Q: What does DFT-PBE give for Heusler YCu₂In?
A: The mass density is 7.450 g/cm3, the mean distance to the closest neighbouring atom is 2.882 Å, the unit cell dimension a is 6.656 Å and the average distance from the Y site to its 8 nearest neighbors is 2.882 Å.
When it is measured, a = 6.601 Å (diffraction).

Q: What does DFT (LDA) give for KIn₂CSb (space group P4mm) ((001)-plane biaxial strain: +1.5%)?
A: The calculated VBM–CBM gap is 0.00 eV.

Q: What does DFT-r2SCAN give for Ba₃AlPO₇ (space group P6₃mc)?
A: The average electron effective mass is 0.57 m_0.

Task: estimate the vdW-DF-cx result for a two-dimensional (2D) nanosheet of ZrHf₂S₆.
Answer: ionisation energy 6.41 eV

Task: estimate the DFT-PBEsol result for V₂MnFe (space group P4/mmm).
Answer: unit cell dimension a 2.839 Å, cell parameter along the c axis 5.649 Å, mass density 7.755 g/cm3 and mean distance to the closest neighbouring atom 2.451 Å

Q: What does DFT-HSE06 give for Cu₂GaAlO₄ (space group P-3m1)?
A: The calculated minimum vertical band gap is 4.031 eV.

Task: estimate the SevenNet-l3i5 (machine-learned potential) result for GaAlAs2 (space group P3m1).
Answer: formation energy per atom -0.42 eV/atom

Task: estimate the PET-MAD-S 1.6 (machine-learned potential) result for rocksalt aluminum arsenide.
Answer: mean atomic volume 18.3 Å3/atom
Experimentally, AlAs (F-43m) has a volume of 22.67 Å³/atom (diffraction).

Task: estimate the DFT-PBE result for Al₃In₂N₃Sb₂ (space group Cm).
Answer: N(E) within ~0.2 eV of EF 0.252 states/eV per atom

Q: What does HSE06@PBE give for ordered Ge₂.₅Si₀.₅N₄ (space group Pm) (-1% uniaxial strain parallel to [010])?
A: The calculated VBM–CBM gap is 4.03 eV.

Task: estimate the DFT-PBE result for fluorite-type strontium fluoride ((110)-plane biaxial strain: +0.8%).
Answer: calculated minimum vertical band gap 7.063 eV

Task: estimate the MACE-MPA-0+D3(BJ) (machine-learned potential) result for wurtzite MgTe (space group P63mc) (-1.5% biaxial strain in the (0001) plane).
Answer: mean atomic volume 32.5 Å3/atom
In experiments on unstrained MgTe (P63mc), the volume is 33.00 Å³/atom (diffraction).